Simulation summary

dimolybdenum nitride (R-3m), at a pressure of 8 GPa by DFT-r2SCAN → cell length a 2.857 Å, c 14.86 Å, mass per unit volume 9.760 g/cm³, mean nearest-neighbour (NN) spacing 2.130 Å; vs experiment: Mo2N (fcc, Fm-3m) at ambient pressure: density = 9.46 g/cm³
ordered SnS₀.₅Se₁.₅ (C2) by DFT-PBEsol → orientationally averaged effective hole mass (harmonic average) 0.370 m_e, modulus of rigidity (Hill average) 7.62 GPa, isotropic Young's modulus in the Voigt–Reuss–Hill (VRH) scheme 19.20 GPa, νH 0.259, longitudinal acoustic velocity (polycrystalline average) 2.227 km/s
Ti₂AlSiGe (Imm2) by DFT-PBEsol → softest optical mode frequency at q = 0 (negative if unstable) 106.5 cm⁻¹
InGaAl2Sb4 (C2/m) by MACE-MPA-0 (machine-learned potential) → enthalpy of formation 0.0 eV atom⁻¹
cubic perovskite SrNbO₃ (Pm-3m) by DFT-PBEsol → mean atomic volume 13 Å3/atom; vs experiment: SrNbO3 (Pnma): volume = 13.07 Å³/atom (diffraction)
W₅TaN₆ (P3m1) by DFT-r2SCAN → enthalpy of formation -0.2 eV atom⁻¹
MgScInSi (Pmmm) by HSE12s (remark: without LO-TO splitting) → top zone-centre optical mode 295 cm⁻¹
Ti₄ZnInO₂ (P-6m2), -1.2% (10-10) biaxial strain by PET-OMAD-S (machine-learned potential) → mean atomic volume 13 Å3/atom
NaBC (P6₃/mmc) by DFT-r2SCAN → softest optical mode frequency at q = 0 (negative if unstable) 161.7 cm⁻¹, mean high-frequency relative permittivity 7.796, zero-frequency electronic refractive index (directional average) 2.792
Pb₇Se₂Te₅ (C2/m) by AM05 (remark: doubtful) → orientationally averaged effective hole mass (harmonic average) 0.116 m_e
CuCdGaS₃ (Cm) by DFT-r2SCAN → cell length a 12.86 Å, b-axis lattice constant 3.848 Å, c 5.546 Å, mass per unit volume 4.579 g/cm³, mean nearest-neighbour (NN) spacing 2.314 Å, interaxial angle β in the conventional cell 115.4 °
CsLaLuF₇ (Amm2) by SevenNet-0 (machine-learned potential) → modulus of rigidity (Hill average) 20.89 GPa, isotropic Young's modulus in the Voigt–Reuss–Hill (VRH) scheme 55.29 GPa, νH 0.323, longitudinal acoustic velocity (polycrystalline average) 3.999 km/s, transverse sound velocity vt of the polycrystalline aggregate 2.043 km/s, Debye temperature from elastic constants 254.3 K